First-principles data

- Sc2O in P-3m1: DFT (PBEsol) resistivity from phonons at 300 K (in the basal plane) 49.40 μΩ cm, resistivity from phonons at 300 K (along c) 47.27 μΩ cm, electron-phonon coupling constant λ 0.501, electrons' mean free path at 300 K 2.885 nm
- NbHf2N2 in R-3m: DFT (PBEsol) resistivity from phonons at 300 K (in the basal plane) 60.41 μΩ cm, resistivity from phonons at 300 K (along c) 22.12 μΩ cm, electron-phonon coupling constant λ 0.813, electrons' mean free path at 300 K 3.324 nm
- Ir5LiAl4 in P4/mmm: r2SCAN meta-GGA resistivity from phonons at 300 K (in the basal plane) 2.746 μΩ cm, resistivity from phonons at 300 K (along c) 3.627 μΩ cm, electron-phonon coupling constant λ 0.129, electrons' mean free path at 300 K 52.14 nm
- LaPt2Sn2 in I4/mmm: r2SCAN meta-GGA resistivity from phonons at 300 K (in the basal plane) 12.24 μΩ cm, resistivity from phonons at 300 K (along c) 36.30 μΩ cm, electron-phonon coupling constant λ 0.401, electrons' mean free path at 300 K 9.507 nm
- alpha-titanium, +2% uniaxial strain along [0001]: r2SCAN meta-GGA resistivity from phonons at 300 K (in the basal plane) 45.67 μΩ cm, resistivity from phonons at 300 K (along c) 43.28 μΩ cm, electron-phonon coupling constant λ 0.502, electrons' mean free path at 300 K 3.064 nm; vs measured: unstrained Ti (P63/mmc): resistivity 48 μΩ cm (single crystal, along c, 273 K); unstrained Ti (hcp, P63/mmc): electron–phonon coupling constant 0.38; unstrained Ti (α, hexagonal close-packed, P63/mmc): resistivity 45.35 μΩ cm (single crystal, in the basal plane, 298 K)
- SnZrYC in P-3m1, on the lattice of ScZrSnC: DFT (PBEsol) (remark: doubtful) resistivity from phonons at 300 K (in the basal plane) 16.65 μΩ cm, electron-phonon coupling constant λ 0.263, electrons' mean free path at 300 K 9.232 nm
- Co2LaB2 in I4/mmm: DFT (PBEsol) resistivity from phonons at 300 K (in the basal plane) 24.96 μΩ cm, resistivity from phonons at 300 K (along c) 15.32 μΩ cm, electron-phonon coupling constant λ 0.322, electrons' mean free path at 300 K 7.231 nm; vs measured: resistivity 70 μΩ cm (polycrystal, 300 K, DC four-probe)
- Cu6InSn in P-6m2, on the lattice of Ni6InSn: DFT (PBEsol) resistivity from phonons at 300 K (in the basal plane) 4.981 μΩ cm, resistivity from phonons at 300 K (along c) 3.745 μΩ cm, electron-phonon coupling constant λ 0.227, electrons' mean free path at 300 K 19.55 nm
- Ni2La2SiP in P-6m2: r2SCAN meta-GGA resistivity from phonons at 300 K (in the basal plane) 29.67 μΩ cm, resistivity from phonons at 300 K (along c) 489.2 μΩ cm, electron-phonon coupling constant λ 0.297, electrons' mean free path at 300 K 5.840 nm
- SrAlSi2 in P-3m1: r2SCAN meta-GGA resistivity from phonons at 300 K (in the basal plane) 51.09 μΩ cm, resistivity from phonons at 300 K (along c) 119.6 μΩ cm, electron-phonon coupling constant λ 0.312, electrons' mean free path at 300 K 8.322 nm
- AuBaGe in P-6m2: r2SCAN meta-GGA (remark: doubtful: two programs disagree under PBEsol) resistivity from phonons at 300 K (in the basal plane) 52.17 μΩ cm, resistivity from phonons at 300 K (along c) 441.2 μΩ cm, electron-phonon coupling constant λ 1.044
- PtNiCu2 in I4/mmm: r2SCAN meta-GGA resistivity from phonons at 300 K (in the basal plane) 5.833 μΩ cm, resistivity from phonons at 300 K (along c) 6.806 μΩ cm, electron-phonon coupling constant λ 0.216, electrons' mean free path at 300 K 13.92 nm
- V6CO2 in P-31m, on the lattice of Ti6CO2: r2SCAN meta-GGA (remark: doubtful) resistivity from phonons at 300 K (in the basal plane) 206.4 μΩ cm, resistivity from phonons at 300 K (along c) 82.57 μΩ cm, electron-phonon coupling constant λ 1.255, electrons' mean free path at 300 K 0.957 nm
- IrPd3Al4 in P4/mmm: r2SCAN meta-GGA resistivity from phonons at 300 K (in the basal plane) 10.90 μΩ cm, resistivity from phonons at 300 K (along c) 11.66 μΩ cm, electron-phonon coupling constant λ 0.425, electrons' mean free path at 300 K 14.13 nm
- CaSr2 in R-3m: r2SCAN meta-GGA resistivity from phonons at 300 K (in the basal plane) 19.37 μΩ cm, resistivity from phonons at 300 K (along c) 16.35 μΩ cm, electron-phonon coupling constant λ 0.225, electrons' mean free path at 300 K 12.41 nm
- Hf2CN in I41/amd: DFT (PBEsol) resistivity from phonons at 300 K (in the basal plane) 9.541 μΩ cm, resistivity from phonons at 300 K (along c) 15.15 μΩ cm, electron-phonon coupling constant λ 0.379, electrons' mean free path at 300 K 11.17 nm
- Rh3Pd in P-6m2: r2SCAN meta-GGA resistivity from phonons at 300 K (in the basal plane) 17.16 μΩ cm, resistivity from phonons at 300 K (along c) 15.46 μΩ cm, electron-phonon coupling constant λ 0.608, electrons' mean free path at 300 K 3.246 nm
- Al2Sc in P63/mmc: DFT (PBEsol) resistivity from phonons at 300 K (in the basal plane) 19.86 μΩ cm, resistivity from phonons at 300 K (along c) 17.04 μΩ cm, electron-phonon coupling constant λ 0.248, electrons' mean free path at 300 K 8.189 nm
- LaGeAl in P63/mmc: DFT (PBEsol) resistivity from phonons at 300 K (in the basal plane) 32.83 μΩ cm, resistivity from phonons at 300 K (along c) 57.20 μΩ cm, electron-phonon coupling constant λ 0.193, electrons' mean free path at 300 K 11.47 nm; vs measured: LaGeAl (body-centred tetragonal, LaPtSi type, I41md): resistivity 68 μΩ cm (single crystal, 300 K)
- In2Zr4BO in P-3m1: r2SCAN meta-GGA resistivity from phonons at 300 K (in the basal plane) 52.18 μΩ cm, resistivity from phonons at 300 K (along c) 191.8 μΩ cm, electron-phonon coupling constant λ 1.057, electrons' mean free path at 300 K 3.720 nm
- AgYSi in P63mc, on the lattice of YAgGe: DFT (PBEsol) (remark: doubtful) resistivity from phonons at 300 K (in the basal plane) 29.38 μΩ cm, resistivity from phonons at 300 K (along c) 92.66 μΩ cm, electron-phonon coupling constant λ 0.109, electrons' mean free path at 300 K 21.79 nm
- Zr5TaSi4 in P4/m: r2SCAN meta-GGA resistivity from phonons at 300 K (in the basal plane) 23.32 μΩ cm, resistivity from phonons at 300 K (along c) 24.53 μΩ cm, electron-phonon coupling constant λ 0.283, electrons' mean free path at 300 K 7.004 nm
- HfSc2O in P63/mmc: r2SCAN meta-GGA resistivity from phonons at 300 K (in the basal plane) 128.9 μΩ cm, resistivity from phonons at 300 K (along c) 48.69 μΩ cm, electron-phonon coupling constant λ 0.835, electrons' mean free path at 300 K 2.207 nm
- MoTiCAs in P-6m2: r2SCAN meta-GGA resistivity from phonons at 300 K (in the basal plane) 64.43 μΩ cm, resistivity from phonons at 300 K (along c) 51.44 μΩ cm, electron-phonon coupling constant λ 0.763, electrons' mean free path at 300 K 3.053 nm
- AuHfTi in P-3m1, on the lattice of TiNbAu: DFT (PBEsol) (remark: doubtful) resistivity from phonons at 300 K (in the basal plane) 119.0 μΩ cm, resistivity from phonons at 300 K (along c) 82.97 μΩ cm, electron-phonon coupling constant λ 0.983, electrons' mean free path at 300 K 1.325 nm
- Ni2KSe2 in I4/mmm, at 12 GPa: r2SCAN meta-GGA resistivity from phonons at 300 K (in the basal plane) 82.51 μΩ cm, resistivity from phonons at 300 K (along c) 165.1 μΩ cm, electron-phonon coupling constant λ 1.057, electrons' mean free path at 300 K 1.577 nm; vs measured: Ni2KSe2 (I4/mmm) at ambient pressure: resistivity 350 μΩ cm (polycrystal, 295 K)
- Cu2La2GeSi in P4mm: r2SCAN meta-GGA resistivity from phonons at 300 K (in the basal plane) 49.37 μΩ cm, resistivity from phonons at 300 K (along c) 227.6 μΩ cm, electron-phonon coupling constant λ 0.259, electrons' mean free path at 300 K 7.036 nm
- ZnAg2Au in I-4m2, on the lattice of AuCu2Zn: r2SCAN meta-GGA resistivity from phonons at 300 K (in the basal plane) 2.891 μΩ cm, resistivity from phonons at 300 K (along c) 2.543 μΩ cm, electron-phonon coupling constant λ 0.202, electrons' mean free path at 300 K 30.32 nm
- Cu6PdPt in P4/mmm: r2SCAN meta-GGA resistivity from phonons at 300 K (in the basal plane) 3.289 μΩ cm, resistivity from phonons at 300 K (along c) 3.215 μΩ cm, electron-phonon coupling constant λ 0.131, electrons' mean free path at 300 K 29.14 nm
- Sc2Si in P4/nmm: r2SCAN meta-GGA resistivity from phonons at 300 K (in the basal plane) 56.27 μΩ cm, resistivity from phonons at 300 K (along c) 64.48 μΩ cm, electron-phonon coupling constant λ 0.225, electrons' mean free path at 300 K 4.527 nm
- Pd2LaSrAs2 in P-3m1: r2SCAN meta-GGA resistivity from phonons at 300 K (in the basal plane) 14.78 μΩ cm, resistivity from phonons at 300 K (along c) 1009 μΩ cm, electron-phonon coupling constant λ 0.254, electrons' mean free path at 300 K 13.64 nm
- Ga2RhV5 in P-4m2: r2SCAN meta-GGA (remark: doubtful) resistivity from phonons at 300 K (in the basal plane) 82.06 μΩ cm, resistivity from phonons at 300 K (along c) 166.7 μΩ cm, electron-phonon coupling constant λ 0.281, electrons' mean free path at 300 K 3.681 nm